K2SrNb6Cl18 (R-3): theory against experiment

Volume
- expt.: 24.00 Å³/atom (273 K, diffraction)
- calculated, HSE06: 25.16 Å³/atom
- calculated, r²SCAN: 24.67 Å³/atom